Calculated properties

Q: What does SevenNet-0 (machine-learned potential) give for C1 F1 K1 O3 Sr1 (P-6m2, hexagonal) (-2% biaxial strain in the (0001) plane)?
A: The volume is 16 Å³ per atom.
When unstrained C1 F1 K1 O3 Sr1 (P-6m2) is measured, the volume is 16.07 Å³/atom (293 K, diffraction).

Q: What does GGA-PBEsol give for Al2 As3 B2 P1 (Cm, monoclinic)?
A: The volume is 17 Å³ per atom.

Q: What does GGA-PBEsol give for MgLaZnIn2 (I-4m2)?
A: The volume is 24 Å³ per atom.

Q: What does DFT-LDA give for ordered Ga0.75Al0.25P0.5Sb0.5 (R3m, rhombohedral) (+2.4% uniaxial strain along [11-20])?
A: The volume is 24 Å³ per atom.

Task: estimate the PET-MAD-S 1.6 (machine-learned potential) result for Se4 W2 Zn1 (Fd-3m, cubic).
Answer: volume 21 Å³ per atom

Q: What does r²SCAN give for Ga1 Pt2 Sc1 (I4/mmm, tetragonal)?
A: The volume is 16 Å³ per atom.

Q: What does r²SCAN give for Ag1 Cu3 Hg2 (P-3m1, trigonal)?
A: The volume is 15 Å³ per atom.

Q: What does r2SCAN+SOC give for LaSn2Sb (P4/mmm)?
A: The volume is 28 Å³ per atom.

Q: What does HSE give for ordered Ba3In0.5Ga0.5O5 (I-42m, tetragonal) (-1.5% biaxial strain in the (001) plane)?
A: The volume is 17 Å³ per atom.

Task: estimate the MS1 result for 3R-LaCuO2 (+3% uniaxial strain along [11-20]).
Answer: volume 18 Å³ per atom
Experimentally, unstrained LaCuO2 (R-3m) has a volume of 18.10 Å³/atom (diffraction).

Q: What does r²SCAN give for Pb1 Pt1 Zr1 (F-43m, cubic)?
A: The volume is 23 Å³ per atom.

Q: What does SevenNet-l3i5 (machine-learned potential) give for SnC (P42/mnm)?
A: The volume is 17 Å³ per atom.

Task: estimate the PET-OMAD-S (machine-learned potential) result for Ga4Al2Sb3P3 (P3m1).
Answer: volume 24 Å³ per atom

Task: estimate the B1WC result for LiVTe2 (P63/mmc) (+1% biaxial strain in the (0001) plane).
Answer: volume 21 Å³ per atom

Q: What does MACE-MPA-0+D3(BJ) (machine-learned potential) give for Ca3MgO4 (Cmmm)?
A: The volume is 13 Å³ per atom.

Q: What does HSE give for Ge1 Pb1 S2 (R-3m, rhombohedral)?
A: The volume is 23 Å³ per atom.